Al₂B₂BaO₇ (R32) was studied in PBE0@PBE, where its computed smallest valence-to-conduction band gap at the same k-point equals 7.251 eV. When it is measured, the optical gap is 6.19 eV.